Compound & Space group & System & experiment & Theory & Remark & Result \\
\hline
tetragonal InNaF2Cl2 & No. 123 & - & - & PET-MAD-S 1.6 (machine-learned potential) & without LO-TO splitting & highest optical phonon frequency at Γ 585 cm-1 \\
cubic Ba4O3 & No. 215 & +3.6% biaxial strain in the (111) plane, other dimensions held & - & HSE06 & without LO-TO splitting & highest optical phonon frequency at Γ 302 cm-1 \\
tetragonal Na2TeBr4I2 & No. 87 & - & - & r2SCAN & doubtful & m_h* (harmonic average over directions) 0.290 m_0 \\
tetragonal SnAg2MnTe4 & No. 121 & - & - & HSE06 & - & magnetization M 0.62 μB/atom \\
SrPbTi2O6 & Pmm2 & on the lattice of CaPbTi2O6 & - & HSE06 & - & calculated direct gap E_g,dir 4.160 eV \\
monoclinic BiYNa2Te4 & No. 10 & +2% biaxial strain in the (100) plane & - & PBEsol & - & lowest Γ-point phonon frequency excluding acoustic modes (imaginary reported as negative) 34.87 cm-1; relative permittivity ε_r (electronic contribution, averaged over directions) 9.958; static refractive index n(0) averaged over directions 3.156 \\
YCu3As2 & P-3m1 & on the lattice of YCu3P2 & - & PBEsol+SOC & - & calculated band gap 0.00 eV \\
In2GaTe2Se & P-3m1 & +3% biaxial strain in the (11-20) plane & - & r²SCAN+SOC & doubtful & electronic DOS in a window of about ±0.2 eV centered on the Fermi energy 0.420 states/eV per atom \\
rhombohedral MgBe3SeTe3 & No. 160 & - & - & TM & - & formation energy per atom -0.46 eV/atom \\
orthorhombic Al2PAsO8 & No. 65 & +1.2% shear strain between [001] and [100] & - & HSE06 & - & average nearest-neighbor distance ⟨d_NN⟩ 1.745 Å; minimum first-shell distance around P 1.687 Å; d_max from P to its first coordination shell 1.734 Å \\
tetragonal Al4P3As & No. 115 & +1% biaxial strain in the (001) plane & - & PBEsol & without LO-TO splitting & highest optical phonon frequency at Γ 450 cm-1 \\
rhombohedral TaSe2 (tantalum diselenide) & No. 166 & +1% biaxial strain in the (0001) plane & - & r²SCAN+D3(BJ) & without LO-TO splitting & highest optical phonon frequency at Γ 264 cm-1 \\
delafossite CuYO2 & No. 166 & - & - & LDA & - & calculated direct gap E_g,dir 2.689 eV \\
orthorhombic zirconium molybdate & - & +2% uniaxial strain along [001] & ZrMo2O8 (Pmn21): a = 5.879, b = 7.329, c = 9.13 Å (295 K, powder X-ray diffraction, on the paper's own axes); unstrained ZrMo2O8 (phase not stated): density = 3.9 g/cm³ & r2SCAN & - & unit-cell parameter a 5.890 Å; unit-cell parameter b 7.279 Å; unit cell dimension c 9.378 Å; mass density 3.396 g/cc; average nearest-neighbor distance ⟨d_NN⟩ 1.784 Å; minimum first-shell distance around Mo 1.691 Å \\
orthorhombic CdY2La & No. 25 & - & - & HSE06 & doubtful: it includes the strain energy of another functional's geometry & formation energy per atom -0.08 eV/atom \\
tetragonal PtSr2H4 & No. 139 & +1% biaxial strain in the (001) plane & - & SevenNet-l3i5 (machine-learned potential) & without LO-TO splitting & highest optical phonon frequency at Γ 2059 cm-1 \\
Cd3Mg2SSe4 & R3m & - & - & r²SCAN+rVV10+SOC & - & volume per atom 26.7 Å³/atom \\
rhombohedral Al5P3Sb2 & No. 160 & - & - & PBEsol & - & Voigt–Reuss–Hill shear modulus 36.73 GPa; E_VRH 93.68 GPa; C11 124.5 GPa; C12 43.37 GPa; C13 37.75 GPa; C33 139.2 GPa \\
zinc-blende GaSb & F-43m & +1.6% biaxial strain in the (111) plane & unstrained GaSb (sphalerite, F-43m): band gap = 0.72 eV & HSE06 & - & calculated band gap 0.52 eV \\
monoclinic Ac4AsPH4Br2 & No. 12 & - & - & r2SCAN & - & electron band mass 0.38 m_0 \\
orthorhombic HgAgSr2 & No. 38 & - & - & r2SCAN & without LO-TO splitting & highest optical phonon frequency at Γ 117 cm-1 \\
monoclinic ZnNiNa2O4 & No. 10 & +2.4% uniaxial strain along [100], other dimensions held & - & PET-MAD-S 1.6 (machine-learned potential) & without LO-TO splitting & highest optical phonon frequency at Γ 564 cm-1 \\
rhombohedral YAlO3 (yttrium orthoaluminate) & No. 167 & - & - & PBEsol & - & lowest Γ-point phonon frequency excluding acoustic modes (imaginary reported as negative) 12.33 cm-1 \\
monoclinic SrBa5S2Se4 & No. 12 & - & - & HSE06 & - & lowest Γ-point phonon frequency excluding acoustic modes (imaginary reported as negative) 60.06 cm-1 \\